DFT results

Formula, Symmetry, System, Theory, Volume per atom [Å3/atom], experiment
Cs₂HgClBr₃, #71, +1% (100) biaxial strain, r2SCAN+rVV10+SOC, 37.8, -
Ti₄CuInC₂, #187, -, DFT-LDA, 13.3, -
Sc₂HfPt₂, #164, -, TM, 20.2, -
Cd₃Y₆Al₂In, #71, -, DFT (PBEsol), 24.4, -
CuInSnSe4, I-4, -, PET-OMat-S (machine-learned potential), 28.0, -
RuRh2Pt, I4/mmm, -, DFT (PBEsol), 13.8, -
Mg₂HfTiAg₈, #71, -, HSE03, 17.8, -
YNbO₄, #13, P = 7.5 GPa, r2SCAN meta-GGA, 11.7, YNbO4 (C2/c) at ambient pressure: volume = 12.22 Å³/atom (diffraction)
WVSi₄, #129, -, DFT (PBEsol), 13.0, -
Cu₂Al₂S₃Te, #5, +2.25% (100) biaxial strain, r2SCAN meta-GGA, 20.7, -
VWRh₆, #123, -, r2SCAN+SOC, 13.8, -
NiCuIn, #216, -, PET-OMat-S (machine-learned potential), 16.8, -
GeTe₂, #92, -, r2SCAN50+SOC, 34.6, -
PtNiGeSi, Pmc21, -, SevenNet-0 (machine-learned potential), 14.5, -
ScZrO, #129, -, DFT (PBEsol), 14.8, -
Ni₃InSn₂, #155, -, DFT (PBEsol), 16.8, -